Computed values

| Compound | Symmetry | System | Theory | Remark | Result | experiment |
|---|---|---|---|---|---|---|
| ordered AgAlS1.5Te0.5 | C2 | - | evGW0@r²SCAN | - | theoretical energy band gap 2.91 eV | - |
| Ni2VGe | P2_1/m | - | PBEsol | - | average volume per atom 11.9 Å³/atom | - |
| W7Ta | C2/m | uniaxial strain ∥ [100]: +0.8% | EAM (force field) | - | E_strain 1.174 meV/atom; uniaxial tensile stress (negative in compression) 2.918 GPa | - |
| AuIF6 | Immm | - | vdW-DF3-opt2 | doubtful | mh* (harmonic average over directions) 0.514 m_e | - |
| Cs2KYBr6 | Fm-3m | +3.6% biaxial strain in the (001) plane | r²SCAN-L | doubtful | mh* (harmonic average over directions) 2.273 m_e | - |
| ScAuO2 | R-3m | - | PBEsol | without LO-TO splitting | ω_max(Γ) 663 1/cm | - |
| Fe5Nb4Sc | P4/mmm | uniaxial strain ∥ [100]: +2.4% | PBEsol+DMFT | - | maximum long-time d-shell magnetic moment in the paramagnetic phase 0.975 μB; largest unscreened (instantaneous) d-shell local moment 1.914 μB; quasi-particle mass in units of the bare band mass 2.082 | - |
| Cd2ZnTi | P4/mmm | - | optB86b-vdW | - | electronic density of states near the Fermi level (within about 0.2 eV) 0.931 states/eV per atom; average electron speed at the Fermi level 3.181 10⁵ m/s | - |
| Ag5ZrLu4 | P4/mmm | applied [001]–[110] shear of +5.4% | HSE06 | - | theoretical energy band gap 0.00 eV | - |
| Ga2ScY3Se6 | Cm | - | LDA | - | electronic density of states near the Fermi level (within about 0.4 eV) 0.492 states/eV per atom | - |
| PbMgK2I6 | Fm-3m | - | HSE06 | - | average volume per atom 44.6 Å³/atom | - |
| AlGa2N2Sb | P3m1 | - | PET-MAD-S 1.6 (machine-learned potential) | - | heat of formation -0.49 eV/atom | - |
| CaAu4In2 | I4/mmm | on the lattice of CaAu4Ag2 | r²SCAN | - | avg. NN distance rNN 2.805 Å; average distance from the In site to its 10 nearest neighbors 2.869 Å | - |
| RuFeSrO6 | P312 | - | PBEsol | doubtful | maximum local spin moment 1.700 μB | - |
| Mo3ZrS8 | Imm2 | under biaxial strain of -2% in the (010) plane | rev-vdW-DF2 | - | E_strain 11.78 meV/atom; average in-plane stress (tensile positive) -5.053 GPa | - |
| MnSrAs | P4/nmm | pressurized to 4.5 GPa | HSEsol | doubtful: it relaxed to a cell whose proportions differ from the given one's by over 8% | single-crystal elastic constant C13 35.73 GPa; single-crystal elastic constant C33 94.94 GPa; single-crystal elastic constant C44 36.13 GPa; maximum local spin moment 4.191 μB; Poisson's ratio (Hill) 0.228; polycrystalline longitudinal sound velocity 4.686 km s⁻¹ | - |
| ordered Zr0.75Ti0.25Se0.5Te1.5 | P2/m | - | HSE06+D3(BJ) | doubtful: it includes the strain energy of another functional's geometry | heat of formation -1.07 eV/atom | - |
| Cd3Sn2S3Se2 | Imm2 | - | HSE12 | - | theoretical direct band gap 1.673 eV | - |
| Hg2NCl | P6_3/mmc | - | r²SCAN | - | theoretical direct band gap 1.923 eV | - |
| Chevrel-phase Mo3Te4 | - | - | PET-OMat-S (machine-learned potential) | - | single-crystal elastic constant C44 24.38 GPa; Poisson's ratio (Hill) 0.294; polycrystalline longitudinal sound velocity 2.872 km s⁻¹; vt (polycrystal) 1.551 km s⁻¹; elastic Debye temperature θD 173.8 K | - |
| Zr2TiHfS8 | P-3m1 | - | rev-vdW-DF2 | - | theoretical energy band gap 0.36 eV | - |
| Bi2AsSe2 | C2/m | pressurized to 6 GPa | r²SCAN+D3(BJ) | - | cell parameter a 10.73 Å; lattice parameter b 4.049 Å; length of lattice vector c 12.35 Å; theoretical density 8.771 g/cm3; avg. NN distance rNN 2.642 Å; min. Bi–1NN distance 2.657 Å | - |
| Mo5VN3 | P3m1 | - | PBEsol | - | heat of formation -0.47 eV/atom | - |
| ZnCaSi | P6_3/mmc | - | PBEsol | - | average volume per atom 20.4 Å³/atom | - |
| MnCu4Hg5 | P4/mmm | +2.4% biaxial strain in the (001) plane | PBEsol+DMFT | - | theoretical energy band gap 0.00 eV | - |
| Al5P2AsSb2 | Imm2 | - | r²SCAN | - | theoretical density 3.520 g/cm3; avg. NN distance rNN 2.473 Å; cell parameter a 4.096 Å; lattice parameter b 4.097 Å; length of lattice vector c 28.97 Å; average distance from the Al site to its 4 nearest neighbors 2.512 Å | - |
| In3S4 | Cmmm | uniaxial strain ∥ [010]: -1% | vdW-DF-cx | - | electronic density of states near the Fermi level (within about 0.2 eV) 0.139 states/eV per atom; uniaxial tensile stress (negative in compression) -1.042 GPa | - |
| Cu2YLaCa2Se6 | Pm | - | SevenNet-l3i5 (machine-learned potential) | without LO-TO splitting | ω_max(Γ) 197 1/cm | - |
| Sc2Sr3O6 | I4/mmm | applied [100]–[001] shear of +4.5% | r²SCAN | - | theoretical direct band gap 3.003 eV | - |
| RhCo2Nb3 | Cm | - | PBEsol | - | average volume per atom 14.2 Å³/atom | - |
| GeBi6Te10 | R-3m | under biaxial strain of -2.4% in the (0001) plane | PET-MAD-S 1.6+D3(BJ) (machine-learned potential) | - | E_strain 7.322 meV/atom; average in-plane stress (tensile positive) -1.508 GPa | - |
| S | I4/mmm | - | rVV10 | - | average volume per atom 22.8 Å³/atom | S (Fddd): volume 25.76 Å³/atom (298 K, diffraction) |